DFT results

formula	symmetry	system	functional	remark	result	expt.
sodium tantalum oxide (Na3TaO4)	P2/c	-	HSE06	-	calculated minimum direct band gap 6.36 eV	-
tungsten osmium boride (WOsB4)	P-6m2	-	r2SCAN	-	B0 334 GPa	-
Sm-Ni-Sn compound SmNi3Sn2	P6/mmm	-	PBE	-	B0 106 GPa	-
cesium nickel oxide (Cs2NiO2)	I4/mmm	-	PBE	-	volume per atom 28 Å3/atom	-
BaNiTiSeS2	Cmcm	non-spin-polarized	r2SCAN	-	B0 69 GPa	-
manganese iridium nitride (Mn6Ir2N)	I4/mmm	-	r2SCAN	the magnetic order is undecided	net spin moment 0.1 μB per atom	-
baddeleyite-type NbON	-	-	DD-r2SCANH with spin-orbit coupling	-	calculated band-gap energy 2.8 eV	NbON (P21/c): band gap = 2.1 eV (film)
terbium platinum germanide (TbPt2Ge)	Pnma	-	PBE	-	D_calc 13.83 g/cm³; ΔE vs. competing phases -39 meV atom⁻¹; N(EF) 0.35 per eV per atom	-
Mg-Ni-Al compound MgNiAl2	Cmcm	-	PBE	-	ΔEf -0.4 eV atom⁻¹	-
HfOsAs	P-62m	-	r2SCAN	-	calculated band-gap energy 0.0 eV	band gap = 0 eV (C22 (Fe2P type), a metal, no gap)
nickel manganese titanium oxide (NiMn2TiO6)	R3	transition: Curie	r2SCAN+rVV10 fit to orders, mean field	-	Curie temperature TC in the mean-field approximation (energy-mapping method) 289 K	-
niobium vanadium carbide (Nb2VC2)	R3m	-	r2SCAN	-	D_calc 7.17 g/cm³; cohesive energy of the solid 7.14 eV atom⁻¹; N(EF) 0.42 per eV per atom	-